LiRbTeO4 in I-4, tetragonal
functional: EV93
remark: doubtful
hole mass (harmonic mean over directions): 4.558 m_e

LaYO3 in P-3m1, at 7.5 GPa
functional: evGW@r2SCAN
calculated smallest direct gap: 6.107 eV

AlInP2 in R3m, rhombohedral, +3% biaxial (11-20) strain at constant perpendicular cell length
functional: DFT-LDA
remark: doubtful: the result may owe much to the strain of another method's geometry
calculated band gap: 0.76 eV
measured: In0.5Al0.5P (zincblende random alloy, F-43m): smallest direct gap 2.6 eV (film, low-temperature optical absorption)

SnGeSi2O8 in Cmmm, orthorhombic
functional: sX-LDA
calculated band gap: 4.47 eV

CsCl3 in R-3m, rhombohedral, fixed CsBr3 cell
functional: DFT (PBEsol)
remark: without LO-TO splitting
top optical phonon: 261 cm-1

CuRb2Br3Cl in Amm2, orthorhombic
functional: r2SCAN meta-GGA
remark: not the ground state
volume: 36.5 Å³/atom

RhAlTi2 in P4/mmm, tetragonal
functional: MACE-MPA-0 (machine-learned potential)
remark: doubtful: it relaxed to a cell whose proportions differ from the given one's by over 8%
energy of formation: -0.58 eV/atom

SrRuRhSi2 in I-4m2
functional: r2SCAN meta-GGA
density: 6.370 g/cm³
mean distance to the nearest neighbour: 2.556 Å
lattice constant a: 4.179 Å
lattice constant c: 10.38 Å
mean distance from the Rh site to its 4 nearest neighbours: 2.369 Å